First-principles data

Al₄TiW in Amm2, #38, -1% strain applied along the [001] axis | MACE-MPA-0 (machine-learned potential) | mean atomic volume: 15.2 A^3/atom
Ga₂InP₃ in I4̄m2, #119, -1.2% strain applied along the [100] axis | r2SCAN (remark: without LO-TO splitting) | ω_max(Γ): 368 cm-1
ordered In₀.₂₅Ga₀.₂₅Al₀.₅P in Pm, #6 | optB88-vdW | hole eff. mass (directional harmonic avg.): 0.347 m_e
Ni₂SiZn₃ in Fd3̄m, #227 | PBE (remark: doubtful) | electronic density of states near the Fermi level (within about 0.4 eV): 0.317 states/eV per atom
CuNa₃O₈V₃ in P1̄, #2 | r2SCAN | largest on-site spin moment: 1.700 μB
Co2Zn3O5 in P-1 | PBE+U | mean atomic volume: 10.1 A^3/atom
WMoSe4 in P-6m2, -1.6% biaxial strain in the (0001) plane | PBEsol | calculated band gap: 0.79 eV [measured: Mo0.5W0.5Se2 (monolayer, P63/mmc): optical gap = 1.65 eV (monolayer, 12 K, photoluminescence)]
LaMg₂O₆Ta in R3̄, #148, +2% (0001) biaxial strain | HSE06@PBE | calculated band gap: 5.76 eV
CsCl-type CaHg in Pm3̄m, #221 | r2SCAN (remark: doubtful) | electronic density of states near the Fermi level (within about 0.2 eV): 0.602 states/eV per atom | mean Fermi speed: 7.699 10⁵ m/s
VS₂ (vanadium disulfide) in Pa3̄, #205, (001)-plane biaxial strain: +2%, cell clamped out of plane | PBEsol | net spin moment: 0.48 μB per atom
cubic perovskite calcium hafnate in Pm3̄m, #221 | PBE (remark: doubtful) | hole eff. mass (directional harmonic avg.): 1.304 m_e
α-MnS in Fm-3m, at 12 GPa | LDA (remark: not the ground state; without LO-TO splitting) | ω_max(Γ): 339 cm-1 [measured: MnS (rock salt, Fm-3m) at ambient pressure: highest zone-centre phonon = 185 cm⁻¹ (infrared reflectance)]